alacranite (As8S9), (0 1 0) surface plane by r2SCAN+rVV10 → surface energy 0.2 J/m²
orthorhombic Sc2Rh3Au3 [Pmmm], (1 1 2) surface plane by r2SCAN → surface energy 1.7 J/m²
orthorhombic Sr3SnI2 [Immm] by r2SCAN → magnetic moment 0.0 μB per atom
c-Na3PSe4, temperature: 600, phases: crystal by r2SCAN+rVV10 → volume of the crystal at 600 K, by ab initio dynamics 25.29 Å³ per atom
CsDyCdSe3 [Cmcm] by r2SCAN+rVV10 → density 5.76 g/cm³, energy above competing phases -6 meV/atom; vs lab value: density 5.755 g/cm³ (orthorhombic, 153 K, X-ray density)
orthorhombic Ba2HgS3 [Pnma] by the RPA on a reaction (on r2SCAN's orbitals) → energy to give off solid S by the RPA 0.65 eV per S atom
triclinic Ni7(PO4)6 [P-1] by r2SCAN+U+rVV10 → calculated band gap 0.0 eV
orthorhombic CaCo5P3 [Cmcm] by r2SCAN+DMFT at 600 K with a fixed double counting, paramagnetic → paramagnet's gap by DMFT 0.0 eV
Ca3SiBr2 [C2/m] by diffusion Monte Carlo on cohesion (with LDA's fixed nodes, against r2SCAN+rVV10) → correction by diffusion Monte Carlo to the cohesive energy -0.32 eV per atom
orthorhombic YFe4Ge2 [Pnnm] by r2SCAN → calculated band gap 0.0 eV
rhombohedral ordered Ga1.5Al0.5O3 [R-3] by r2SCAN → formation energy -2.4 eV per atom
hexagonal Nb2Co3Si [P63/mmc] by r2SCAN → formation energy -0.4 eV per atom
cubic MnIr3 [Pm-3m] by r2SCAN → magnetic moment 0.0 μB per atom
GdCuO2 [R-3m] by r2SCAN+U → shear modulus 32 GPa, Young's modulus 89 GPa
triclinic Zr3V4Fe2 [P-1] by r2SCAN → magnetic moment 0.0 μB per atom
orthorhombic Nb5Ge4 [Pnma] by PBEsol with the coupling to phonons → Sommerfeld coefficient γ 22.46 mJ/(mol K²)
tetragonal Bi2O2Te [I4/mmm] by r2SCAN → shear modulus 35 GPa, Young's modulus 92 GPa
orthorhombic Ba3Ti2O7 [Fmm2] by r2SCAN, harmonic → lowest optical phonon at Γ (negative if imaginary) by r2SCAN 79 cm⁻¹, highest phonon at Γ without the LO shift by r2SCAN 616 cm⁻¹, lowest phonon among the waves that double the cell (negative if imaginary) by r2SCAN 36 cm⁻¹, most imaginary phonon (negative, or 0 if there is none) by r2SCAN 0 cm⁻¹, top of the phonon spectrum by r2SCAN 755 cm⁻¹, mean phonon frequency by r2SCAN 295 cm⁻¹
filled skutterudite CeFe4P12 [Im-3] by r2SCAN → magnetic moment 0.0 μB per atom
Fe5Ni7 [P4/mmm], (001) surface by r2SCAN → surface energy 2.5 J/m²
orthorhombic Mn3Fe5 [Pmm2] by r2SCAN → formation energy 0.1 eV per atom
rhombohedral Th3AsN3 [R3m], (11-20) surface plane by r2SCAN → surface energy 1.2 J/m²
hexagonal HfTa2B6 [P6/mmm] by the RPA on the bulk modulus (on r2SCAN's orbitals) → bulk modulus by the RPA 298 GPa
trigonal Hf2(CN2)N2 [P-3m1] by r2SCAN+rVV10 → shear modulus 26 GPa, Young's modulus 75 GPa
orthorhombic Ba4AsS2 [Cmcm], non-spin-polarized by r2SCAN → calculated band gap 0.0 eV
Dy4CoAl [F-43m], (311) surface by r2SCAN → surface energy 1.2 J/m²
monoclinic Fe2O2(TeO3) [P21/c] by r2SCAN+U → shear modulus 58 GPa, Young's modulus 146 GPa
cubic SrRh2 [Fd-3m], (1 1 1) surface plane by r2SCAN → work function 2.4 eV
orthorhombic ErPdGa2 [Cmcm] by r2SCAN → density 9.57 g/cm³, energy above competing phases -35 meV/atom, states at Fermi level 0.36 per eV per atom
Heusler Fe2VSi, (3 3 1) surface plane by r2SCAN → surface energy 2.6 J/m²
tetragonal LiFeP [P4/nmm] by r2SCAN → magnetic moment 0.0 μB per atom
YAP (YAlO3) by r2SCAN → volume 10 Å³ per atom; vs lab value: YAlO3 (P63/mmc): volume 12.34 Å³/atom (diffraction)